r2SCAN run on Gd2Te4O11 [C2/c] finished: volume = 14.9 Å³ per atom [expt.: volume 14.67 Å³/atom (diffraction)]
r²SCAN+rVV10 shifted to the HSE06 gap run on LuSe2Br2 [P-1] finished: refractive index at 589 nm (at 33° from b) = 2.39, refractive index at 589 nm (at 5° from a) = 2.60, refractive index at 589 nm (at 24° from c) = 3.27
r2SCAN run on NiRuAl2 [Fm-3m], 99Ru Mössbauer parameters finished: isomer shift against Ru metal (Ru) = -0.34 mm/s, quadrupole coupling (Ru) = 0.00 mm/s
r²SCAN+rVV10 run on CsRbCdBr4 [P2_1/m] finished: distance to the next valence band = 0.00 eV
r2SCAN run on La5O2NS4 [C2/m] finished: bulk over shear modulus = 2.04, longitudinal sound speed = 5.00 km/s, transverse sound speed = 2.72 km/s, mean sound speed = 3.04 km/s, Debye temperature = 321 K, minimum lattice thermal conductivity = 0.74 W/(m K)
r2SCAN run on La3PdIn12 [P4/mmm] finished: mean Bader charge (La) = 1.24 e, mean Bader charge (Pd) = -0.61 e, mean Bader charge (In) = -0.26 e
r2SCAN run on Na3Ce2CrS6 [C2/m] finished: nearest neighbours (Cr–S) = 2.51 Å, nearest neighbours (Ce–S) = 2.83 Å, nearest neighbours (Na–S) = 2.84 Å
r²SCAN+rVV10 run on ScSbS3 [P2_1/m] finished: shear modulus = 19.4 GPa, Young's modulus = 49.3 GPa, Poisson ratio = 0.27, density = 3.76 g/cm³, hydrostatic bulk modulus = 31.7 GPa, universal anisotropy index = 2.3
r²SCAN+U run on KMnF3 [Imma] finished: largest spin moment within a sphere = 4.24 μB, mean spin splitting in the top 1 eV of filled states = 0.001 eV, mean spin splitting in the bottom 1 eV of empty states = 0.002 eV, best other order less best altermagnet = 9.3 meV per magnetic atom [expt.: KMnF3 (Pnma): ordered moment 4.8 μB (for Mn, 10 K, neutron powder diffraction)]
r2SCAN run on RbGaH3 [Imm2] finished: electron mass (along b) = 0.50 m_e, electron mass (along a) = 0.77 m_e, electron mass (along c) = 1.6 m_e
r²SCAN+U run on CoRhF6 [P-1] finished: volume = 12.1 Å³ per atom
r²SCAN+rVV10 run on C14H14CuN8O12 [P-1] finished: elastic constant (C24) = -16.0 GPa, elastic constant (C25) = 0.4 GPa, elastic constant (C26) = -14.9 GPa, elastic constant (C34) = -7.4 GPa, elastic constant (C35) = 0.9 GPa, elastic constant (C36) = -5.3 GPa
r2SCAN run on NbF5 [C2/m] finished: r2SCAN gap without the coupling = 5.53 eV
r2SCAN run on CeRuSn [C2/m] finished: colour CIELAB (L*) = 75, colour CIELAB (a*) = -1, colour CIELAB (b*) = 4, colour CIELAB (C*) = 4
r²SCAN+rVV10 run on Hg3ZrTe2Br6 [C2/m] finished: mean Bader basin volume (Hg) = 28.4 Å³, mean Bader basin volume (Zr) = 12.7 Å³, mean Bader basin volume (Te) = 35.5 Å³, mean Bader basin volume (Br) = 36.1 Å³
r2SCAN run on Ni2RhGa [P4/mmm] finished: resistivity times mean free path along worst axis = 9.44 ×10⁻¹⁶ Ω m², spin polarisation of current = 19 %